How well do first-principles methods describe A15 Cr3Ga?

Volume: calculated: optB88-vdW 12.02 Å³/atom; HSE 15.53 Å³/atom; BEEF-vdW 12.2 Å³/atom; MACE-MPA-0 (a learned potential that was trained on PBE), at its own relaxed structure and not DFT's 12.27 Å³/atom; r2SCAN+D4 14.12 Å³/atom; GGA-PBEsol 11.66 Å³/atom; r²SCAN 14.39 Å³/atom; r2SCAN+D3 14.02 Å³/atom; LDA 11.32 Å³/atom; HSE06+D3 14.62 Å³/atom; rVV10 12.26 Å³/atom; GGA-PBE 12.1 Å³/atom; PET-OMat (a learned potential that was trained on PBE), at its own relaxed structure and not DFT's 12.09 Å³/atom; PBE0 15.47 Å³/atom | lab: 12.58 Å³/atom (diffraction)
Lattice constant a: calculated: OFR2 4.541 Å; revPBE 4.617 Å; r²SCAN 4.864 Å; BEEF-vdW 4.604 Å; LDA 4.491 Å; HSE 4.99 Å; r2SCAN0 5.006 Å; optB86b-vdW 4.56 Å; SCAN 4.825 Å; r2SCAN+D4 4.834 Å; GGA-PBEsol 4.535 Å; PBE0 4.984 Å; r2SCAN+rVV10 4.833 Å; GGA-PBE 4.592 Å | lab: 4.645 Å (Cr3Si type); 4.65 Å (A15); 4.652 Å; 4.64 Å (Cr3Si type)
Formation energy: calculated: r²SCAN -0.008 eV/atom; r2SCANh -0.058 eV/atom; RPA, on the r2SCAN structure 0.06 eV/atom; r2SCAN+rVV10 -0.003 eV/atom; PBE0 -0.076 eV/atom; MACE-MPA-0 (a learned potential that was trained on PBE), at its own relaxed structure and not DFT's -0.04 eV/atom; GGA-PBE -0.037 eV/atom; rVV10 -0.004 eV/atom; GGA-PBEsol -0.08 eV/atom; LDA -0.094 eV/atom; BEEF-vdW 0 eV/atom; revPBE -0.015 eV/atom; PET-OMATPES (a learned potential that was trained on r2SCAN), at its own relaxed structure and not DFT's -0.049 eV/atom; revTPSS -0.07 eV/atom | lab: -47.1 kJ/mol, or -0.122 eV per atom (formation enthalpy, give or take 0.019, by high-temperature direct synthesis calorimetry); -47.2 kJ/mol, or -0.1223 eV/atom (formation enthalpy, powder, 298 K, direct synthesis calorimetry)